Q: What does AM05 give for tetragonal SiGeO4 (space group P-42_1m, no. 113)?
A: The electron band mass is 0.33 m_0.

Task: estimate the MS2 result for cubic Sr2PbZrO6 (space group Fm-3m, no. 225).
Answer: electron band mass 0.38 m_0

In experiments on SrTiO3 (Pm-3m), the electron mass is 1.8 mₑ (roughly, a density-of-states mass, at light doping, below 9 K, from the electronic specific heat, on Nb-doped single crystals).
Task: estimate the LDA result for cubic SrTiO3 (space group Pm-3m) (-1% uniaxial strain along [001]).
Answer: electron band mass 0.55 m_0

Task: estimate the PBEsol result for cubic Ba2ZrSnO6 (space group Fm-3m, no. 225) (under an applied pressure of 4 GPa).
Answer: electron band mass 0.46 m_0

Q: What does r2SCAN give for orthorhombic Pb4Zr2Sb2O13 (space group Imm2, no. 44)?
A: The electron band mass is 0.37 m_0.

Task: estimate the PBEsol result for rhombohedral In4P3As (space group R3m, no. 160) (remark: doubtful: the gap is so narrow that the bands may be inverted).
Answer: electron band mass 0.02 m_0

Q: What does LDA give for orthorhombic NaIO2Br2 (space group Cmcm, no. 63) (remark: doubtful)?
A: The electron band mass is 0.52 m_0.

Task: estimate the PBEsol result for monoclinic InAlGa2S6 (space group Cm, no. 8) (uniaxial [010] strain of +0.75%).
Answer: electron band mass 0.17 m_0

Task: estimate the LDA result for monoclinic Zr3GeO8 (space group P2/m, no. 10).
Answer: electron band mass 0.55 m_0

Q: What does mBJ give for PbBi2HfO6 (space group R32) (at 6 GPa)?
A: The electron band mass is 1.65 m_0.

Task: estimate the PBEsol result for monoclinic ZrSiO4 (space group P2, no. 3).
Answer: electron band mass 1.86 m_0

Task: estimate the PBEsol result for tetragonal CrO (space group P4_2/mmc, no. 131).
Answer: electron band mass 0.60 m_0

Q: What does LDA give for rhombohedral CsLiTaNbO6 (space group R3m, no. 160)?
A: The electron band mass is 0.84 m_0.

Q: What does r2SCAN give for monoclinic TlAu3S2 (space group C2/m, no. 12) (remark: doubtful)?
A: The electron band mass is 0.26 m_0.

Task: estimate the r2SCAN result for GaAl5N6 (space group P-6m2).
Answer: electron band mass 0.35 m_0

Task: estimate the LDA result for monoclinic K2TiCl6 (space group P2_1/c, no. 14) (remark: doubtful).
Answer: electron band mass 3.13 m_0

Q: What does PBEsol give for a nanosheet of ScTeCl (ε = +2% along the shortest lattice translation, zero transverse strain)?
A: The electron band mass is 0.86 m_0.

Q: What does r2SCAN+D3(BJ) give for Sn5MgO6 (space group P4mm) (+1.6% biaxial strain in the (001) plane)?
A: The electron band mass is 0.37 m_0.

Task: estimate the PBE result for a sheet of CdI2.
Answer: electron band mass 0.50 m_0

Task: estimate the PBEsol result for trigonal CdZnS2 (space group P3m1, no. 156) (ε_biax = +2% in the (0001) plane).
Answer: electron band mass 0.14 m_0

When unstrained WO3 (P21/c) is measured, the electron mass is 0.9 m_e (298 K, approximate value).
Task: estimate the PBE result for tetragonal WO3 (space group P-42_1m, no. 113) (under biaxial strain of +2% in the (001) plane, other dimensions fixed) (remark: doubtful).
Answer: electron band mass 0.46 m_0

Task: estimate the PBE result for CaMgSeTe (space group R3m).
Answer: electron band mass 0.18 m_0

Task: estimate the LDA result for trigonal MgCdTe2 (space group P3m1, no. 156).
Answer: electron band mass 0.10 m_0

Task: estimate the vdW-DF-C09 result for rhombohedral ZrSi3O8 (space group R3m, no. 160).
Answer: electron band mass 0.73 m_0

Task: estimate the PBE result for Ba3SrO4 (space group Pm-3m) (+4.5% uniaxial strain along [001], other dimensions held).
Answer: electron band mass 0.53 m_0

Q: What does PBE give for Li2TaNbO6 (space group R-3) (at 4 GPa)?
A: The electron band mass is 0.63 m_0.

Task: estimate the optB88-vdW result for CaLuScTe2Se2 (space group P2/m).
Answer: electron band mass 0.38 m_0

Q: What does r2SCAN give for monoclinic Ta3NbN4O4 (space group Cm, no. 8) (remark: doubtful)?
A: The electron band mass is 1.46 m_0.

Task: estimate the LDA result for ScAl3O6 (space group R3).
Answer: electron band mass 2.39 m_0

Q: What does RPBE give for a nanosheet of GaGe2SbS5 (constrained to the ScGe2SbS5 lattice)?
A: The electron band mass is 0.19 m_0.

Q: What does revPBE+D3(BJ) give for monoclinic Zn2GeSiN4 (space group Pc, no. 7) (ε_biax = +3% in the (010) plane)?
A: The electron band mass is 0.25 m_0.

Q: What does PBE+D3(BJ) give for monoclinic HfZrSe3S3 (space group Pm, no. 6) (remark: doubtful: the gap is so narrow that the bands may be inverted)?
A: The electron band mass is 0.30 m_0.